DFT results

HSE06+D3(BJ) run on AuSi6F5 (#63) finished: energy at which optical absorption first reaches 10 per micrometre = 1.386 eV, reflectance (589 nm) = 39.69 %, RI at 589 nm = 1.918, extinction coefficient at 589 nm = 2.051, RI at 193 nm = 1.995, extinction coefficient at 193 nm = 0.887
DFT (PBEsol) run on Cu8Co (#139) finished: calculated band gap = 0.0 eV
SCAN+rVV10 run on C2H6Zn (#14) finished: effective mass of electrons = 1.07 m0
PET-OMat-S (machine-learned potential) run on CrMoO3 (#167) (remark: without LO-TO splitting) finished: highest-frequency Γ mode without LO–TO splitting = 528 cm^-1
DFT (PBEsol) run on Hg4ZnSe4Te (Imm2) finished: atomic volume = 29 Å³/atom
DFT-LDA run on InGaB2N4 (P3m1) finished: lowest q = 0 optical phonon frequency ν_opt (minus sign if imaginary) = 72.36 cm^-1
hybrid DFT (HSE06) run on V2CO (#194), [0001]–[1-100] shear strain: +3.6% finished: calculated band gap = 0.0 eV
DFT-LDA run on A15 V3Sn, -1.2% [111] uniaxial strain finished: D(E) averaged from about 0.2 eV below to about 0.2 eV above E_F = 1.637 states/eV per atom
DFT (r2SCAN) run on Mn2NiSn3 (Cmmm) finished: longitudinal wave velocity of the polycrystalline aggregate = 3.781 km s⁻¹, v_t (polycrystal) = 2.146 km s⁻¹, Debye temperature (elastic) = 264.0 K
r2SCAN+rVV10 run on C12H36Cl12O6S6Tc3 (#2), at 3 gigapascals (remark: doubtful) finished: effective mass of electrons = 4.62 m0
M06-SX run on ZrIr6Al (#123), +2% [001] uniaxial strain finished: D(E) averaged from about 0.2 eV below to about 0.2 eV above E_F = 0.354 states/eV per atom
vdW-DF run on Sb (Im-3m), at 2 GPa finished: calculated band gap = 0.0 eV [expt.: Sb (amorphous) at ambient pressure: band gap = 0.1 eV]
hybrid DFT (HSE06) run on TaW4TiN6 (P-6m2) (remark: doubtful: it includes the strain energy of another functional's geometry) finished: heat of formation = -0.6 eV/atom
TM run on VNi (#123), +0.5% [001] uniaxial strain finished: atomic volume = 12 Å³/atom
BEEF-vdW run on MoTa2SnSe8 (#10) finished: D(E) averaged from about 0.4 eV below to about 0.4 eV above E_F = 0.302 states/eV per atom
DFT (PBEsol) run on Ge2Pb9C5 (#160) finished: atomic volume = 22 Å³/atom
DFT (PBEsol) run on MgSc2HfO6 (R3) finished: ε_s = 17
HSE06+D3 run on C38H22 (#14) finished: min. C–1NN distance = 1.081 Å, maximum first-shell C–neighbour separation r_max = 1.427 Å
hybrid DFT (HSE06) run on InMnGaCl6 (#149) finished: calculated band gap = 2.9 eV
DFT (r2SCAN) run on zeta′-Au5Sn finished: atomic volume = 18 Å³/atom [expt.: volume = 17.88 Å³/atom (diffraction)]
HSE06+D3 run on CdClI (#11), +3.6% [001] uniaxial strain finished: effective mass of electrons = 0.32 m0
rSCAN run on Ir5GaAl4 (P4/mmm) finished: D(E) averaged from about 0.2 eV below to about 0.2 eV above E_F = 0.294 states/eV per atom
DFT (r2SCAN) run on Mn3Fe2Co2 (#160), +1% biaxial strain parallel to (0001), zero out-of-plane strain finished: mean nearest-neighbor separation = 2.406 Å, min. Fe–1NN distance = 2.381 Å, maximum first-shell Fe–neighbour separation r_max = 2.493 Å
hybrid DFT (HSE06) run on TlHF2 (R-3m) finished: effective mass of electrons = 0.59 m0